Computed values

| crystal | symmetry | system | theory | remark | result | measured |
|---|---|---|---|---|---|---|
| NbTaHf$_2$C$_4$ | Imma | Imma order with 46% unlike pairs | WC | doubtful: it includes the strain energy of another functional's geometry | ΔE relative to the P2/m configuration -0.491 meV per atom | - |
| InGa7P8 | P3m1 | +1% biaxial strain in the (0001) plane | DFT (LDA) | - | effective mass of electrons 0.17 m_e | - |
| AlCoTa | Cmmm | at 3 GPa | DFT-PBE | - | average DOS within approximately ±0.2 eV of the Fermi level 0.800 states/eV per atom | - |
| hafnium titanate | P2$_1$2$_1$2 | +1.5% shear strain between [100] and [010] | hybrid DFT (HSE06) | - | theoretical electronic band gap 4.30 eV | HfTiO4 (orthorhombic, Pbcn): optical gap 3.42 eV (film, as deposited, indirect allowed transition, XPS Hf:Ti 0.48:0.52, optical absorption) |
| Au2GeS3 | Cc | - | DFT-PBEsol | - | unit-cell parameter a 6.738 Å; lattice parameter b 11.94 Å; lattice constant c 6.655 Å; density ρ 7.225 g cm⁻³; average nearest-neighbor distance ⟨d$_{NN}$⟩ 2.274 Å; lattice parameter β (conventional cell) 105.0 degrees | - |
| Sr2ZrSnO6 | P4/mcc | - | MACE-MPA-0 (machine-learned potential) | - | max. Γ phonon freq. (computed cell) 748.8 1/cm; ΔE relative to the I4/m configuration 17.83 meV per atom | - |
| InCoNa$_2$F$_7$ | Ima2 | - | PBE+U | - | magnetic moment 0.27 μ_B/atom | - |
| zinc selenide | F$\bar{4}$3m | on the lattice of ZnS | PET-OMat-S (machine-learned potential) | - | speed of sound (longitudinal, polycrystalline) 4.881 km s⁻¹; polycrystalline transverse sound velocity 2.006 km s⁻¹; Debye temperature from elastic constants 248.2 K | unstrained ZnSe (sphalerite, F-43m): Debye temperature 278 K (0 K) |
| Si5C4Sn | R3m | at 5 GPa | DFT-PBEsol | - | average DOS within approximately ±0.2 eV of the Fermi level 0.245 states/eV per atom | - |
| Ni$_3$Co | I4/mmm | - | WC | - | magnetic moment 0.90 μ_B/atom | Ni3Co (alloy, Fm-3m): saturation moment per atom 0.9625 μB (magnetic induction) |
| TiSSe | - | sheet, -1.5% uniaxial strain in its plane, at right angles to a shortest lattice vector | DFT (r2SCAN) | - | work function φ 5.48 eV | - |
| PbTi2SnO6 | P4/mmm | - | DFT-PBEsol | doubtful | effective mass of electrons 0.65 m_e | - |
| RuZrSr$_2$O$_6$ | I4/m | -1.6% biaxial strain in the (100) plane | DFT-PBE | - | average DOS within approximately ±0.2 eV of the Fermi level 0.265 states/eV per atom; spin polarisation near the Fermi level -98.60 %; maximum spin magnetic moment on a single atom 1.072 Bohr magnetons; ΔE vs. the undeformed cell 6.637 meV per atom; mean in-plane stress (negative in compression) -5.059 GPa | - |
| ZnMgO$_2$ | P3m1 | P3m1 order with 17% unlike pairs | WC | doubtful: it includes the strain energy of another functional's geometry | energy per atom referenced to the P3m1-ordered phase with 33% unlike pairs 2.312 meV per atom | - |
| MoWSe$_4$ | - | nanosheet, -0.5% biaxial strain in its plane | MACE-MPA-0 (machine-learned potential) | - | ΔE vs. the undeformed cell 0.773 meV per atom; average in-plane stress σ$_{2D}$ (+ tensile, − compressive) -0.786 N/m | - |
| SrAu5 | P6/mmm | - | DFT-PBEsol | - | density ρ 14.36 g cm⁻³; unit-cell parameter a 5.585 Å | a = 5.627, c = 4.616 Å (diffraction) |
| Al$_8$Ni$_7$Co | Pmmm | - | DFT-PBEsol | - | magnetic moment 0.03 μ_B/atom | - |
| AlGa$_2$As$_2$Sb | P3m1 | +1.5% uniaxial strain along [11-20] | DFT (r2SCAN) | - | lowest ω$_{opt}$(Γ) (< 0 if imaginary) 49.99 1/cm | - |
| SnCa$_2$PCl$_3$ | P4/mmm | - | PET-MAD-S 1.6 (machine-learned potential) | - | atomic volume 26.7 A^3/atom | - |
| Ge$_3$Ga$_2$Te$_6$ | R3m | -2% biaxial strain in the (0001) plane | rev-vdW-DF2 | - | average DOS within approximately ±0.4 eV of the Fermi level 0.304 states/eV per atom; ΔE vs. the undeformed cell 5.795 meV per atom; mean in-plane stress (negative in compression) -1.744 GPa | - |
| cubic potassium hexafluorosilicate | Fm$\bar{3}$m | +3% uniaxial strain along [111], other dimensions held | DFT (r2SCAN) | without LO-TO splitting | top zone-centre optical mode 732 1/cm | unstrained K2SiF6 (cubic, Fm-3m): highest zone-centre phonon 722 cm⁻¹ (powder, infrared and INS) |
| BiPb$_2$ScO$_6$ | Fm$\bar{3}$m | on the lattice of ScPb2TaO6 | hybrid DFT (HSE06) | - | theoretical electronic band gap 3.71 eV | - |
| Sn$_3$S$_5$Se | P3m1 | +1.5% uniaxial strain along [0001] | HSE06@PBE | - | theoretical electronic band gap 1.43 eV | - |
| InGaN$_2$ | R3m | - | DFT-PBEsol | - | density ρ 6.582 g cm⁻³; average nearest-neighbor distance ⟨d$_{NN}$⟩ 1.992 Å; unit-cell parameter a 3.350 Å; lattice constant c 16.55 Å; mean In-site bond distance (CN = 4) 2.122 Å | - |